Simulation summary

crystal & space group & case & theory & remark & result & measured \\
\hline
V₂Fe₄GeSi & Pmmm, orthorhombic & - & r2SCAN+DMFT at 600 K with a fixed double counting, paramagnetic, with an assumed rate for phonons & - & ρ_DMFT(600 K) 81 micro-ohm cm & - \\
YBi₆S₄ & R3̄m, rhombohedral & - & r2SCAN meta-GGA & - & bulk modulus K 26 GPa & - \\
Cu₅Ga₂Al₃O₁₀ & R3̄m, rhombohedral & - & HSE06 hybrid DFT & - & computed bandgap 2.92 eV & - \\
Li₄Cu₃ & P6/mmm, hexagonal & - & r2SCAN meta-GGA & - & G 23 GPa; elastic modulus (E) 59 GPa & - \\
Pb₂CdS₃ & P3̄m1, trigonal & - & DD-RSH-CAM with spin-orbit coupling & - & computed excess of the smallest direct bandgap over the fundamental bandgap at the DD-RSH-CAM level 0.00 eV & - \\
zinc-blende BePo & F-43m & temperature: 600, bands: hse06, carriers: electrons, doping: 19 & AMSET without the carriers' screening of phonons (r2SCAN's bands fitted to HSE06's, with spin-orbit coupling) & - & n-type carrier mobility at 600 K computed with AMSET 140 cm² V⁻¹ s⁻¹; AMSET electron mobility along the second-best axis at 600 K 140 cm² V⁻¹ s⁻¹; relative contribution of polar optical phonons to electron scattering in the pure crystal at 600 K 74 %; Fröhlich scattering rate for electrons in the pristine material at 600 K 24.8 per ps; electron drift mobility μ computed using AMSET at a carrier density of 10¹⁹ cm⁻³ and 600 K 81 cm² V⁻¹ s⁻¹; electrical conductivity σ calculated with AMSET for 10¹⁹ cm⁻³ electron doping at 600 K 129 S/cm & - \\
BiTaO₄ & C2/c, monoclinic & - & r2SCANh & - & ion-clamped dielectric constant 5.43; frequency of the lowest Γ-point optical mode 68 cm-1; highest zone-centre vibrational frequency including the LO shift 788 cm-1 & - \\
HfTa₄As₅ & I4₁md, tetragonal & - & r2SCAN+rVV10 & - & computed bandgap 0.00 eV & - \\
cubic double perovskite Sr₂AlTaO₆ & - & temperature: 300 & Boltzmann equation in the hybrid HSE06 & - & κl,avg (HSE06, T = 300 K) 9.1 W/(m·K); lattice contribution to the thermal conductivity at room temperature, minimized over direction (Boltzmann equation, HSE06 hybrid functional) 9.11 W/(m·K); ratio of largest to smallest principal lattice thermal conductivity at room temperature from the phonon Boltzmann equation at the HSE06 level 1.00; average phonon broadening relative to mode frequency at room temperature from the BTE with the HSE06 hybrid functional 1.89 %; relative coherence contribution to the lattice thermal conductivity at room temperature (BTE, HSE06) 7.30 % & - \\
LiYBi₂ & P4/nmm, tetragonal & - & r2SCAN meta-GGA & - & bulk modulus K 46 GPa & - \\
CdSiAs₂ & P4̄m2, tetragonal & - & r2SCAN+rVV10 & - & ΔEf -0.09 eV/atom & CdSiAs2 (I-42d): formation enthalpy -74.5 kJ/mol, or -0.193 eV/atom \\
TlBi₃Te₂I₆ & P1̄, triclinic & (001) surface & r2SCAN+rVV10 & - & surface formation energy 0.10 J m-2 & - \\
α-NiS & - & temperature: 300 & Boltzmann equation in r2SCAN & without scattering by spins & lattice thermal conductivity (κxx + κyy + κzz)/3 at room temperature in r2SCAN 6.1 W/(m·K); r2SCAN BTE phonon thermal conductivity κph in the direction of poorest heat conduction at room temperature 6.06 W/(m·K); r2SCAN Boltzmann-transport lattice thermal conductivity anisotropy (highest/lowest direction) at room temperature 1.02 & - \\
KCuS₂ & Cmcm, orthorhombic & - & r2SCANh & - & ΔEf -0.68 eV/atom & - \\
TaN & I41md & - & r2SCAN meta-GGA & - & mean atomic volume 10.8 A^3/atom & TaN (P6/mmm): volume 11.31 Å³/atom (diffraction) \\
Sr₈Ni₇H₂₄ & Pm3̄m, cubic & - & DFT (PBEsol) & - & net magnetic moment μ 0.00 μB/atom & - \\
BaPbLa₂Ga₂O₈ & P2₁, monoclinic & temperature: 300 & Boltzmann equation in PET-MAD, on a structure that the potential relaxed and DFT didn't & - & MLIP-BTE fraction of phonon thermal conductivity arising from intermode tunneling at room temperature 32.82 %; proportion of heat-carrying phonon scattering due to 4-phonon interactions at room temperature (Peierls-Boltzmann equation, machine-learning force field) 8.2 %; phonon mean free path at 50% cumulative lattice thermal conductivity at room temperature (BTE, machine-learning potential) 15.2 nm; lattice contribution to the a-axis thermal conductivity at room temperature (MLFF + BTE) 1.32 W/(m·K); BTE-calculated LTC along the b axis at room temperature using a machine-learning force field (MLFF) 1.21 W/(m·K); κph ∥ c (300 K, BTE, ML potential) 1.52 W/(m·K) & - \\
YIn₁₁N₁₂ & Pmc2₁, orthorhombic & - & r2SCAN+rVV10 & - & G 52 GPa; elastic modulus (E) 138 GPa & - \\
BiHfSbO4S & P21/c & - & HSE06 hybrid DFT & - & computed direct gap Eg^dir 2.80 eV & - \\
Cu₃Cd₆In₃Sn₂S₁₄ & P1, triclinic & - & r2SCAN+rVV10 & - & mean atomic volume 23.4 A^3/atom & - \\
Na₂Sn₂Br₃Cl₃ & R3, rhombohedral & - & r2SCAN+rVV10 & - & frequency of the lowest Γ-point optical mode 34 cm-1; highest zone-centre vibrational frequency including the LO shift 238 cm-1; average frequency ω_avg of the polar lattice vibrations 76 cm-1 & - \\
SiB2S3 & R-3m & - & r2SCAN meta-GGA & the magnetic order is undecided & net magnetic moment μ 0.05 μB/atom & - \\
PdGeS₃ & C2/m, monoclinic & - & rev-vdW-DF2 & - & density 4.24 g cm⁻³; E_compound − E_competing phases -5 meV atom⁻¹ & PdGeS3 (monoclinic): density 4.298 g/cm³ (X-ray density) \\
BiCuOSe & P4/nmm & - & r2SCAN meta-GGA & - & bulk modulus K 86 GPa & bulk modulus 83 GPa (powder, synchrotron XRD in diamond anvil cell) \\